{"compound": "Ba₃Ga₂Ge₂", "space_group": "Immm", "system": "at the lattice parameters of Ba₃Al₂Ge₂", "method": "r2SCAN", "bulk modulus B [GPa]": 32}
{"compound": "Ru₆CoNi₃", "space_group": "P4mm", "system": "(001) biaxial strain, ε = -1.2%", "method": "PET-OMat-S (machine-learned potential)", "E_strain [meV atom⁻¹]": 3.750, "average in-plane stress (tensile positive) [GPa]": -4.133}
{"compound": "Ge₄Si₇C", "space_group": "P3m1", "system": "(0001) biaxial strain, ε = +0.75%", "method": "r2SCAN", "cell volume per atom [Å3/atom]": 19.6}
{"compound": "VSn₂S₆", "space_group": "R-3", "method": "LDA", "DOS within ~0.2 eV of EF [states/eV per atom]": 0.414}
{"compound": "Sc₄C₃", "space_group": "I-43d", "system": "(001) biaxial strain, ε = +0.5%", "method": "PET-OMat-S+D3(BJ) (machine-learned potential)", "E_strain [meV atom⁻¹]": 0.422, "average in-plane stress (tensile positive) [GPa]": 1.028}
{"compound": "Sn₄SSeTe₂", "space_group": "C2/m", "system": "at the lattice parameters of Pb₄SSeTe₂", "method": "AM05", "calculated energy band gap [eV]": 0.00}
{"compound": "C₁₆H₂₂Br₆F₂N₂Sn", "space_group": "P-1", "method": "vdW-DF2", "cell volume per atom [Å3/atom]": 13.0, "measured": "volume 12.91 Å³/atom (296 K, diffraction)"}
{"compound": "SrSnCuSe₃", "space_group": "P2₁/m", "method": "PET-OMat-S (machine-learned potential)", "cell volume per atom [Å3/atom]": 26.1}
{"compound": "MgV5O12", "space_group": "C2", "system": "-2% uniaxial strain along [100]", "method": "HSE06", "maximum distance from Mg to its first-shell neighbors [Å]": 2.174, "mean strain normal to the load axis [%]": 0.633}
{"compound": "NbIrNiAl", "space_group": "P4₂/mmc", "method": "PBEsol", "reflectance at 589 nm [%]": 51.04, "real refractive index (589 nm)": 3.363, "extinction coefficient at 589 nm": 2.905, "real refractive index (193 nm)": 1.683, "extinction coefficient at 193 nm": 2.379}
{"compound": "Al5P2AsSb2", "space_group": "Imm2", "method": "r2SCAN", "cell volume per atom [Å3/atom]": 24.3}
{"compound": "Co2NiGeSi2", "space_group": "P4/mmm", "method": "PBEsol", "net magnetization [μ_B/atom]": 0.13}
{"compound": "FeCo3Al2", "space_group": "P4/mmm", "system": "-0.5% uniaxial strain along [001]", "method": "MGGAC", "calculated energy band gap [eV]": 0.00}
{"compound": "ZnSnSSe", "space_group": "P6₃mc", "system": "biaxially strained by +1% in the (0001) plane, cell otherwise fixed", "method": "MS-PBEl", "hole effective mass (harmonic mean over directions) [mₑ]": 0.656}
{"compound": "TiHf₂VO₈", "space_group": "C222", "system": "biaxially strained by +2% in the (100) plane, cell otherwise fixed", "method": "HSE06", "net magnetization [μ_B/atom]": 0.08}
{"compound": "cubic Cs₂AgBiBr₆", "method": "PBEsol", "a [Å]": 11.19, "density [g cm⁻³]": 5.038, "nearest-neighbor distance averaged over all atoms [Å]": 3.002, "distance from cesium to the closest atom in its first coordination shell [Å]": 3.956, "maximum distance from Cs to its first-shell neighbors [Å]": 3.956, "measured": "a = 11.271 Å (double perovskite)"}
{"compound": "In2GaAlSb4", "space_group": "Amm2", "system": "-0.5% biaxial strain in the (001) plane", "method": "PBEsol", "E_strain [meV atom⁻¹]": 0.360, "average in-plane stress (tensile positive) [GPa]": -0.346}
{"compound": "TiIrO₃", "space_group": "R-3m", "method": "PET-OMat-S (machine-learned potential)", "lowest zone-centre optic mode frequency (negative when imaginary) [cm-1]": -538.4}
{"compound": "C10H22MnN4O16P4", "space_group": "P-1", "system": "at 5 GPa", "method": "r²SCAN+rVV10", "a [Å]": 6.839, "lattice parameter b [Å]": 8.441, "c [Å]": 8.660, "density [g cm⁻³]": 2.310, "nearest-neighbor distance averaged over all atoms [Å]": 1.175, "distance from phosphorus to the closest atom in its first coordination shell [Å]": 1.494, "measured": "C10H22MnN4O16P4 (P-1): a = 7.441, b = 8.566, c = 9.68 Å (single crystal, 153 K, single-crystal X-ray diffraction, on the paper's own axes)"}
{"compound": "NbW₃S₃Se₅", "space_group": "P3m1", "method": "r²SCAN-L", "remark": "doubtful: it includes the strain energy of another functional's geometry", "formation energy from the elements [eV atom⁻¹]": -0.77}
{"compound": "Sc₄IrCo", "space_group": "P4/mmm", "method": "PBEsol", "net magnetization [μ_B/atom]": 0.11}
{"compound": "CoRuP₂", "space_group": "P2₁/m", "system": "uniaxial strain ∥ [010]: +1%", "method": "PBEsol+DMFT", "largest screened d-shell local moment in the paramagnetic phase [Bohr magnetons]": 0.074, "largest instantaneous d-shell magnetic moment [Bohr magnetons]": 1.425, "quasiparticle mass enhancement factor m*/mb": 1.177}
{"compound": "C₁₇H₁₅NO₄", "space_group": "P1", "system": "6 GPa", "method": "HSE06+D3", "calculated smallest direct gap [eV]": 3.170}
{"compound": "A15 Nb₃Sn", "space_group": "Pm-3n", "method": "HSE06", "cell volume per atom [Å3/atom]": 18.5, "measured": "volume 18.49 Å³/atom (diffraction)"}